Calculated properties

| formula | space group | case | method | remark | result | experimental value |
|---|---|---|---|---|---|---|
| BiSbS3 | - | sheet | PBE | - | average electron effective mass 0.18 m0 | - |
| Al₂O₇Zr₂ | C2/m, #12 | - | HSE06@PBE | - | calculated minimum direct band gap 5.538 eV | - |
| TaWS4 | - | sheet, +1.5% biaxial strain in its plane | PBEsol | - | work function Φ 5.92 eV | - |
| GaLiO₂ | P4/mmm, #123 | [001] axis strained uniaxially by -1.6% | LAK | - | average electron effective mass 0.23 m0 | - |
| GeLi₂O₆W | P4/m, #83 | - | revPBE | doubtful | direction-averaged hole mass m_h (harmonic mean) 2.049 m0 | - |
| ClI₂K₃ | P-3m1, #164 | ε_biax = +1.2% in the (11-20) plane | r2SCAN | - | lattice parameter a 4.849 angstrom; c lattice constant 12.00 angstrom; mass density 2.794 g/cm^3; average nearest-neighbor distance 3.375 angstrom; min. K–1NN distance 3.241 angstrom; maximum distance from K to its first-shell neighbors 3.539 angstrom | - |
| PbS₅Zn₄ | I-4m2, #119 | - | PBEsol | - | direction-averaged hole mass m_h (harmonic mean) 0.381 m0 | - |
| ordered W₀.₅Mo₀.₅O₂ | P-6m2, #187 | [1-100] axis strained uniaxially by +1% | LDA | - | mean atomic volume 10.8 Å3/atom | - |
| O₅WZr | I4mm, #107 | - | LDA | - | lattice parameter a 5.228 angstrom; c lattice constant 9.618 angstrom; mass density 4.486 g/cm^3; average nearest-neighbor distance 1.846 angstrom | - |
| NaAsSe2 | R-3m | - | PBEsol | - | lattice parameter a 3.881 angstrom; c lattice constant 20.84 angstrom; mass density 4.689 g/cm^3; average nearest-neighbor distance 2.769 angstrom | - |
| C | - | sheet, +1.5% uniaxial strain in its plane, at right angles to a shortest lattice vector | LDA | - | IP 4.53 eV | - |
| ordered Al₀.₇₅Ga₀.₂₅N | Pm-3m, #221 | ε_biax = +0.75% in the (001) plane | PBEsol | without LO-TO splitting | highest-frequency Γ mode without LO–TO splitting 683 cm^-1 | - |
| Al₂AsInP₂ | Imm2, #44 | same cell size and shape as GaAl₂P₂As | r2SCAN | - | average electron effective mass 0.32 m0 | - |
| IrO₅W | Amm2, #38 | - | PBE | - | heat of formation -1.38 eV/atom | - |
| CuSn | P4/mmm, #123 | - | PBE | doubtful | mean carrier speed at the Fermi energy 11.71 10⁵ m/s | - |
| GaInS₃ | R3c, #161 | - | HSE06@PBE | doubtful: the step to a band edge, which was taken from another method's bands, may not hold here | calculated minimum direct band gap 1.099 eV | GaInS3 (P61): band gap 2.73 eV (imaging spectroscopic ellipsometry) |
| Na₂NbO₆Ta | R3, #146 | ε_biax = +2% in the (0001) plane | LDA | doubtful | average electron effective mass 2.87 m0 | - |
| H₆MgMnSn₂ | Amm2, #38 | - | PBE | - | net magnetization 0.25 μ_B/atom | - |
| S₂SnZn | R3m, #160 | ε_biax = -1.2% in the (0001) plane | HSE06@PBE | - | calculated minimum direct band gap 1.808 eV | - |
| MgO | Fm-3m | -1.5% biaxial strain in the (111) plane | PBEsol | - | mean atomic volume 9.1 Å3/atom | unstrained MgO (Fm-3m): volume 9.35 Å³/atom (300 K, diffraction) |
| ordered Hf₀.₅Ti₀.₅N | P-6m2, #187 | sheared by +2.25% between the [11-20] and [1-100] axes | LDA | - | density of electronic states g(E) within roughly 0.2 eV on either side of the Fermi level 0.283 states/eV per atom | - |
| N₈Si₅Zr | R-3m, #166 | - | WC | doubtful: it includes the strain energy of another functional's geometry | heat of formation -1.01 eV/atom | - |
| c-O₂Zr | - | under an applied pressure of 4 GPa | PBEsol | - | calculated band gap 3.37 eV | O2Zr (cubic fluorite, Fm-3m) at ambient pressure: band gap 5.8 eV (indirect) |
| Bi₂Se₂Te | - | sheet, biaxially strained in plane by +1% | MACE-MPA-0+D3(BJ) (machine-learned potential) | without LO-TO splitting | highest-frequency Γ mode without LO–TO splitting 196 cm^-1 | - |
| Cs-I | - | - | PBE+D4 | - | density of electronic states g(E) within roughly 0.2 eV on either side of the Fermi level 1.253 states/eV per atom; mean carrier speed at the Fermi energy 5.611 10⁵ m/s | - |
| CoCuIn₂ | P-6m2, #187 | under an applied pressure of 12 GPa | PW91 | - | density of electronic states g(E) within roughly 0.2 eV on either side of the Fermi level 0.634 states/eV per atom | - |
| Cd₃S₄SeZn₂ | R3m, #160 | - | PBE | - | mean atomic volume 24.4 Å3/atom | - |
| Cu2InScO4 | P2/m | - | PBEsol | - | average electron effective mass 0.66 m0 | - |
| alpha-quartz O₂Si | - | ε_biax = -0.5% in the (0001) plane | r2SCAN | doubtful: the differences between the cells may be largely numerical noise or rounding | average electron effective mass 0.49 m0 | O2Si (amorphous): electron mass 0.5 m_e (film, tunnelling effective mass, thermally grown thin oxide, Fowler-Nordheim tunnelling) |
| ZrNBr | Pmmn | +1.6% biaxial strain in the (001) plane | r2SCAN+D3(BJ) | - | mean atomic volume 21.9 Å3/atom | unstrained ZrNBr (Pmmn): volume 21.37 Å³/atom (diffraction) |
| CuAu-ordered Al₀.₅Ga₀.₅N | - | ε_biax = +1% in the (001) plane | PET-MAD-S 1.6+D3(BJ) (machine-learned potential) | - | mean atomic volume 10.9 Å3/atom | - |
| YbReMnSb2 | P3m1 | at 4 GPa | PBE | - | ΔV/V_0 -4.877 % | - |